Calculated properties

According to DFT (r2SCAN), B1 ScN has a bulk modulus B of 213 GPa. In the lab, ScN (Fm-3m) shows a bulk modulus of 221 GPa (powder, synchrotron XRD in a diamond anvil cell to 53.9 GPa). According to DFT (r2SCAN), ScCl3 [Pm-3m] has a lowest Γ-point phonon frequency excluding acoustic modes (imaginary reported as negative) of 79.96 1/cm, a mean electronic dielectric constant ε∞ of 3.279, a zero-frequency electronic refractive index (directional average) of 1.811 and a double refraction (ne − no) of 0.000. According to r2SCAN+rVV10, TaZr2S6 [P-3m1] (on the lattice of TaZr2Se6) has a DOS within ~0.2 eV of EF of 0.317 states/eV per atom. According to DFT-PBEsol, Sr2Sc2O5 [C2/m] (on the lattice of Ba2Sc2O5) has a calculated energy band gap of 3.3 eV. According to rVV10, PCl2Br [P1] has a volume per atom of 30 Å³/atom. According to DFT (r2SCAN), Ag2CuSbTe4 [I-42m, tetragonal] (remark: without LO-TO splitting) has a highest Γ-point phonon frequency of 170 1/cm. According to DFT-PBEsol, Pt2Mg3In [Pn-3m, cubic] has a volume per atom of 20 Å³/atom. At the HSE06+D3(BJ) level, H3F2 [P1, triclinic] (at 6 GPa) (remark: doubtful: the cell may not be fully relaxed) shows a lowest Γ-point phonon frequency excluding acoustic modes (imaginary reported as negative) of -71.32 1/cm. At the rev-vdW-DF2 level, CoGaSn [F-43m] shows a volume per atom of 17 Å³/atom. According to EAM (force field), Au6Pd [P4/mmm, tetragonal] has an elastic modulus C44 of 42.98 GPa, a ν (Hill average) of 0.412, a polycrystalline longitudinal elastic wave velocity vl of 3.363 km/s, a speed of sound (shear waves, polycrystal) of 1.299 km/s and a Debye temperature from elastic wave velocities of 167.8 K. At the DD-RSH-CAM level, FrCs3Br4 [Cmmm, orthorhombic] shows a calculated energy band gap of 7.5 eV. According to DFT-PBEsol, BeHgCdS3 [Imm2] (remark: doubtful) has a static εr of 14.